First-principles data

1. CsCl-type FeCo: DFT-r2SCAN atomic volume 11 Å^3/atom [measured: volume 11.66 Å³/atom (diffraction)]
2. B₄NP₂As in P3m1: GFN1-xTB (tight binding) Voigt–Reuss–Hill shear modulus 114.0 GPa, Young's modulus (Voigt–Reuss–Hill average) 284.9 GPa, single-crystal elastic constant C11 334.1 GPa, single-crystal elastic constant C12 138.8 GPa, single-crystal elastic constant C13 70.44 GPa, single-crystal elastic constant C33 483.8 GPa
3. NbCo₂Al in Fm-3m, on the lattice of NbIr2Al: DFT-HSE06 net magnetization 0.6 μB/atom [measured: unstrained NbCo2Al (L2_1, Fm-3m): saturation moment per atom 0.338 μB]
4. cubic indium mononitride, +6.75% shear strain between [110] and [001]: rVV10 energy relative to the unstrained structure 17.48 meV per atom, shearing stress 5.094 GPa
5. In₂Ga₃P₄As in Cm, -2% uniaxial strain along [100]: DFT-r2SCAN computed band-gap energy 1.4 eV
6. VCrFe in P4/nmm: DFT (LDA) computed band-gap energy 0.0 eV
7. SrPd2Si2 in P4/nmm: DFT-PBEsol atomic volume 18 Å^3/atom
8. Sr₆CSeCl₆ in P4/mmm, on the lattice of Sr6CTeCl6: DFT-HSE06 computed band-gap energy 0.2 eV